DFT results

| Crystal | Symmetry | System | experiment | Theory | Remark | Result |
|---|---|---|---|---|---|---|
| Cu$_{4}$LiZr | F-43m | - | - | r²SCAN | - | calculated density 7.08 g/cm³; energy relative to competing phases 36 meV/atom; cohesive energy per atom 3.91 eV atom⁻¹; density of states at the Fermi level 0.60 per eV per atom |
| sulfur tetrabromide | Pmmn | - | - | HSE06 | - | calculated energy band gap 1.8 eV |
| Cs$_{3}$F$_{6}$Ga | I4/m | - | - | r²SCAN | - | calculated density 4.68 g/cm³; energy relative to competing phases 10 meV/atom; cohesive energy per atom 4.06 eV atom⁻¹ |
| LiRhSiZn | F-43m | - | - | a learned potential, which relaxed it where DFT didn't | - | volume of the structure optimised with an ML potential alone 12.68 A^3/atom; formation energy after relaxation with a machine-learned potential only -0.470 eV atom⁻¹; MLIP E$_{hull}$ (MLIP-relaxed structure) 64 meV/atom |
| CuScSn | P6$_{3}$mc | - | - | HSE06 | - | heat of formation -0.6 eV atom⁻¹ |
| CdSiP2 | Pmc21 | - | - | r²SCAN+rVV10 | - | net spin moment 0.0 μ_B/atom |
| F$_{6}$PbTi | R-3 | - | - | r²SCAN | - | net spin moment 0.0 μ_B/atom |
| B$_{3}$C$_{2}$Th$_{2}$ | Cmmm | - | - | r²SCAN | - | phonon-limited resistivity at 300 K along the most conductive direction (r2SCAN) 18.48 μΩ·cm; ratio of the largest to the smallest principal resistivity calculated with r2SCAN 1.42; ρ$_{ph}$(77 K) from Ziman's formula with r2SCAN 2.03 μΩ·cm; r2SCAN phonon-limited TCR at 300 K 0.429 % per K; Drude relaxation time at 300 K (r2SCAN) 11.6 fs; plasma energy ħω_p (r2SCAN) 4.54 eV |
| AgKO | I4/mmm | - | - | HSE06 | - | calculated smallest direct band-gap energy E$_{g}$,dir 2.97 eV |
| Be$_{2}$Ni$_{2}$Pd | I4/mmm | - | - | r²SCAN, from the Fermi surface | - | average Drude plasma frequency 5.71 eV |
| Ba3Sc2WO9 | P-3m1 | gap: G0W0 | - | the Bethe-Salpeter equation (on r²SCAN's bands) | - | lowest singlet exciton binding energy from the Bethe–Salpeter equation 0.603 eV; splitting between the lowest singlet and the lowest bright exciton 455 meV; offset above S$_{1}$ of the lowest singlet exciton that is not optically dark 175 meV; total oscillator strength of the lowest bright exciton 0.21 per nm³; lowest bright exciton oscillator strength for optimally polarised light 0.6 per nm³; singlet–triplet exchange splitting of the lowest exciton 291.5 meV |
| Au$_{3}$Cu$_{2}$Sr | P6/mmm | - | - | PBEsol | - | calculated density 12.01 g/cm³; density of states at the Fermi level 0.47 per eV per atom |
| TaMo2 | I4/mmm | - | - | r²SCAN | - | mean atomic volume 16 A^3/atom |
| Br$_{3}$HI$_{3}$Zr$_{2}$ | Amm2 | - | - | r²SCAN | - | spin polarization P of the electric current (P < 0 for minority spin) 0.0 %; ħω_p (minimum over directions) 0.09 eV; largest principal component of the r2SCAN plasma frequency tensor 2.93 eV; resistivity–MFP product 83.6 10⁻¹⁶ Ω m²; ρλ along the best axis 28.0 10⁻¹⁶ Ω m²; √⟨v_F²⟩ 4.91 10⁵ m/s |
| As$_{2}$CaZn$_{2}$ | P-3m1 | - | - | HSE06 | - | heat of formation -0.8 eV atom⁻¹ |
| HgIn2S4 | I-4 | - | - | r²SCAN | - | calculated Kane parameter E$_{p}$ for the transition across the lowest direct bandgap 4.92 eV; calculated absorption onset offset E$_{onset}$ − E$_{g}$ 0.05 eV |
| RuPdAs4 | Fdd2 | - | - | PBEsol | - | heat of formation -0.4 eV atom⁻¹ |
| Cs$_{3}$Ga$_{8}$Li | I-4m2 | - | - | r²SCAN | - | calculated density 4.91 g/cm³; energy relative to competing phases 69 meV/atom; cohesive energy per atom 2.37 eV atom⁻¹; density of states at the Fermi level 0.12 per eV per atom |
| TlCa2SbTe4 | Cmmm | - | - | r²SCAN+rVV10 | - | net spin moment 0.0 μ_B/atom |
| Ho(IO3)3 | R-3 | - | - | HSE06 | 4f levels left out | calculated smallest direct band-gap energy E$_{g}$,dir 5.49 eV |
| Cl$_{4}$O$_{2}$RbRe | C2 | treated as non-magnetic | - | r²SCAN+rVV10 | - | heat of formation -1.5 eV atom⁻¹ |
| TlPb3S4 | Pm-3m | - | - | r²SCAN | - | calculated density 7.57 g/cm³; energy relative to competing phases 24 meV/atom; cohesive energy per atom 3.35 eV atom⁻¹; density of states at the Fermi level 0.22 per eV per atom |
| KNb$_{4}$O$_{6}$ | P4/mmm | - | - | isotropic Eliashberg theory in r²SCAN | - | T$_{c}$ obtained from the isotropic Eliashberg equations with the r²SCAN functional 4.0 K |
| F$_{3}$O$_{4}$PSn$_{3}$ | R3 | - | - | r²SCAN+rVV10 | - | heat of formation -2.2 eV atom⁻¹ |
| CoIr$_{2}$Si$_{2}$Th | Cmmm | - | - | r²SCAN | - | mean atomic volume 16 A^3/atom |
| BiLi$_{3}$O$_{6}$Zn$_{2}$ | C2/m | - | - | HSE06 | - | mean atomic volume 10 A^3/atom |
| HgZnSe2 | P-4m2 | - | - | r²SCAN+rVV10 | - | calculated density 6.90 g/cm³; energy relative to competing phases 27 meV/atom; cohesive energy per atom 2.47 eV atom⁻¹ |
| AsGa$_{2}$Se$_{6}$Tl | P1 | - | - | r²SCAN+rVV10 | - | calculated density 5.56 g/cm³; energy relative to competing phases 37 meV/atom; cohesive energy per atom 3.21 eV atom⁻¹ |
| PrRu2B2 (praseodymium ruthenium boride) | Fddd, orthorhombic | - | - | PBEsol, fully quasi-harmonic | - | average linear CTE at 300 K from full quasi-harmonic PBEsol calculations 5.1 ppm/K |
| F$_{24}$Lu$_{8}$O$_{12}$Os$_{3}$ | P-4m2 | - | - | r²SCAN | - | mean atomic volume 17 A^3/atom |
| Cl$_{6}$TaTl | R-3 | - | - | r²SCAN+rVV10 | - | calculated density 4.77 g/cm³; energy relative to competing phases 10 meV/atom; cohesive energy per atom 3.91 eV atom⁻¹ |
| ScAuSi | P63mc | - | ScAuSi (P-6m2): volume = 17.42 Å³/atom (diffraction) | r²SCAN | - | mean atomic volume 18 A^3/atom |